Calculated properties

Within DFT-PBEsol, V₃HfO₈ (Pmmm) is found to have an average DOS within approximately ±0.4 eV of the Fermi level of 0.546 states/eV per atom and a spin polarisation near the Fermi level of 93.27 %.
Within DFT-PBEsol, δ-NbN is found to have a B0 of 336 GPa. Experiment gives NbN (Fm-3m) a bulk modulus of 292 GPa (single crystal, from measured single-crystal elastic constants).